With DFT-PBEsol, we obtain for Mo a V/N of 15 Å3/atom. Measurements on it find a volume of 15.58 Å³/atom (diffraction). Calculations on Ga3AlAs4 in I-42m (+3% uniaxial strain along [100]) with PBEsol+D3 yield a V/N of 23 Å3/atom. With SevenNet-0 (machine-learned potential), we obtain for CoAuIn5Sn in P4mm (at 1.5 GPa) a V/N of 22 Å3/atom. With DFT-PBEsol, we obtain for rhombohedral BaHgF2Cl2 in R-3m a V/N of 25 Å3/atom. With DFT-r2SCAN, we obtain for normal spinel MgGa2O4 a V/N of 10 Å3/atom. With GFN1-xTB (tight binding), we obtain for orthorhombic Ga4As3Bi in Pmm2 a V/N of 27 Å3/atom. Calculations on monoclinic Zn4S3Te in Cm (-3% biaxial strain in the (001) plane) with DFT-r2SCAN yield a V/N of 21 Å3/atom. Calculations on monoclinic Mg3CdZn2O6 in Cm (-2% biaxial strain in the (001) plane) with SevenNet-0 (machine-learned potential) yield a V/N of 13 Å3/atom.